{"formula": "4H-tin disulfide", "xc": "evGW0@r2SCAN", "theoretical widest gap near the Fermi level [eV]": 2.368, "theoretical gap between filled and empty levels [eV]": 2.368, "lab value": "band gap = 2.22 eV (4-layer polytype, optical absorption)"}
{"formula": "Ta2Pt", "sg": "I4/mmm", "case": "(110) surface, 9.9 Å film", "xc": "r²SCAN", "mean distance to the nearest neighbour [Å]": 2.783, "distance between the film's outermost nuclei [Å]": 7.992, "shortest distance between two atoms [Å]": 2.764}
{"formula": "CrN2W", "sg": "Cm", "case": "Mn-on-Cr substitution (Mn_Cr), 1 in every 8 substituted", "xc": "PBEsol", "density of states within about 0.4 eV of the Fermi level [states/eV per atom]": 0.446, "spin polarisation near the Fermi level [%]": -5.21, "net spin moment of the cell [μB]": 0.672, "largest spin moment on one atom [μB]": 3.121}
{"formula": "Ni7Ti5(10-10) surface", "sg": "P-3m1", "case": "4.1 Å thick", "xc": "HSE06", "theoretical band gap [eV]": 0.0}
{"formula": "Pt6Cu5", "sg": "P1", "case": "Zn substituting for Cu (site 4 of 5), 1 in 15", "xc": "r²SCAN", "density of states within about 0.4 eV of the Fermi level [states/eV per atom]": 0.658}
{"formula": "Mg3S4Se2Zn3", "sg": "Cm", "case": "P-on-Se substitution (P_Se) (next to 2 Mg and 2 Zn), 1 in every 6 substituted", "xc": "r2SCAN+D3(BJ)", "net spin moment of the cell [μB]": 1, "largest spin moment on one atom [μB]": 0.427}
{"formula": "CdO (cadmium oxide)", "sg": "Fm-3m", "xc": "PBEsol", "volume [Å³/atom]": 13, "lab value": "volume = 12.94 Å³/atom (diffraction)"}
{"formula": "Al3Co4Ni2Ti3", "sg": "P4mm", "case": "neutral Ti-on-Ni antisite (Ti_Ni) (13-fold site), supercell of 48 atoms", "xc": "PBEsol", "mean outward shift of the defect site's first shell of neighbours [Å]": 0.033, "largest shift of a host atom [Å]": 0.199}
{"formula": "Hf2Se10TiV2", "sg": "P-3m1", "case": "neutral interstitial Li atom (Li_i), supercell of 45 atoms", "xc": "HSE06+D3(BJ)", "net spin moment of the cell [μB]": 7.524, "largest spin moment on one atom [μB]": 1.794}
{"formula": "Al2CuNi", "sg": "Fm-3m", "case": "Zn-on-Cu substitution (Zn_Cu), 1 in every 8 substituted", "xc": "HISS", "density of states within about 0.4 eV of the Fermi level [states/eV per atom]": 0.165}
{"formula": "OSi10Sr10", "sg": "C2/m", "case": "neutral interstitial N atom (N_i), 42-atom supercell, referenced to the pure elements", "xc": "vdW-DF3-opt2", "remark": "doubtful: it includes the strain energy of another functional's geometry", "formation energy [eV]": -1.3}
{"formula": "Zr3AlC2 MAX phase", "sg": "P63/mmc", "case": "In substituting for Zr (6-fold site), 1 in 18", "xc": "r²SCAN", "density of states within about 0.4 eV of the Fermi level [states/eV per atom]": 0.283}
{"formula": "C2SbSnZr4(11-20) surface", "sg": "P-6m2", "case": "6.7 Å thick", "xc": "MS0", "density of states within about 0.2 eV of the Fermi level [states/eV per atom]": 0.565}
{"formula": "Ca4BiTe2Br", "sg": "I4/mmm", "case": "I substituting for Te, 1 in 10", "xc": "HSE06", "theoretical widest gap near the Fermi level [eV]": 1.778, "theoretical gap between filled and empty levels [eV]": 0.000}
{"formula": "Ti (titanium)", "sg": "P6/mmm", "case": "Zr at a substitutional site (Zr_Ti) (14-fold site), 1 in every 36 substituted", "xc": "HSE03", "density of states within about 0.4 eV of the Fermi level [states/eV per atom]": 0.764}
{"formula": "Ca2Ga6Y(10-10) surface", "sg": "P6/mmm", "case": "12.7 Å thick", "xc": "LDA", "remark": "doubtful", "density of states within about 0.2 eV of the Fermi level [states/eV per atom]": 0.538}
{"formula": "ordered In0.5Ga0.25Al0.25P", "sg": "Pm", "case": "Ge-on-P substitution (Ge_P) (site 3 of 8), 1 in every 16 substituted", "xc": "r²SCAN", "remark": "doubtful", "net spin moment of the cell [μB]": 0.372, "largest spin moment on one atom [μB]": 0.084}
{"formula": "Fe4Al3", "case": "(001) film, about 10 Å thick ({100} on the underlying cubic axes)", "xc": "AM05", "density of states within about 0.2 eV of the Fermi level [states/eV per atom]": 0.760, "spin polarisation near the Fermi level [%]": -27.78, "largest spin moment on one atom [μB]": 2.038}
{"formula": "B1 lithium fluoride", "case": "neutral native Li interstitial (Li_i), supercell of 32 atoms", "xc": "PBEsol+D3", "net spin moment of the cell [μB]": 1, "largest spin moment on one atom [μB]": 0.164}
{"formula": "AuNiBi2", "sg": "P-3m1", "case": "neutral Au-on-Ni antisite, 36-atom cell, from the pure elements", "xc": "LDA", "remark": "doubtful: it includes the strain energy of another functional's geometry", "formation energy [eV]": -0.2}
{"formula": "CsK5S6", "sg": "Amm2", "xc": "TPSS", "theoretical band gap [eV]": 1.8}
{"formula": "Cu2NiZn3", "sg": "P-3m1", "xc": "r2SCAN-L", "density of states within about 0.4 eV of the Fermi level [states/eV per atom]": 0.349}
{"formula": "Ba3FeN3", "sg": "P63/m", "case": "C-on-N substitution (C_N), 1 in every 12 substituted", "xc": "PBEsol", "density of states within about 0.4 eV of the Fermi level [states/eV per atom]": 0.381, "spin polarisation near the Fermi level [%]": 2.49, "net spin moment of the cell [μB]": 0.973, "largest spin moment on one atom [μB]": 1.338}
{"formula": "AlMo", "sg": "P4/nmm", "xc": "vdW-DF-cx", "density of states within about 0.2 eV of the Fermi level [states/eV per atom]": 0.482, "mean Fermi velocity [10⁵ m/s]": 4.244}
{"formula": "CoPd6Zn", "sg": "P4/mmm", "case": "neutral interstitial O atom (O_i), supercell of 32 atoms", "xc": "r2SCAN+rVV10", "density of states within about 0.4 eV of the Fermi level [states/eV per atom]": 0.837, "spin polarisation near the Fermi level [%]": -25.40, "largest spin moment on one atom [μB]": 2.322}
{"formula": "AgAu2BaGa", "sg": "I-4m2", "case": "neutral vacancy on the Au sublattice (V_Au), supercell of 25 atoms", "xc": "PBEsol", "density of states within about 0.4 eV of the Fermi level [states/eV per atom]": 0.453}
{"formula": "Nb2Pd(100) surface", "sg": "Fmmm", "case": "9.0 Å thick", "xc": "HSE06", "density of states within about 0.2 eV of the Fermi level [states/eV per atom]": 0.807}
{"formula": "AsCrRh(10-10) surface", "sg": "P-62m", "case": "11.1 Å thick", "xc": "AM05", "remark": "not the ground state; doubtful: it includes the strain energy of another functional's geometry", "surface energy [J/m2]": 1.6}
{"formula": "Se2TeZn3", "sg": "I-4m2", "xc": "r2SCAN+SOC", "hole mass (harmonic mean over directions) [m_e]": 0.233}
{"formula": "CrPO5", "sg": "P4/n", "case": "sheet, 2 layers", "xc": "rVV10", "ionization energy [eV]": 7.2}
{"formula": "monoclinic yttrium oxide", "sg": "C2/m", "case": "Sc-on-Y substitution (Sc_Y) (site 1 of 3), 1 in every 18 substituted", "xc": "r²SCAN", "substitution energy [eV]": 0.5}
{"formula": "BeCdHgS3(11-20) surface", "sg": "P3m1", "case": "3.9 Å thick", "xc": "PBEsol", "ionization energy [eV]": 6.1}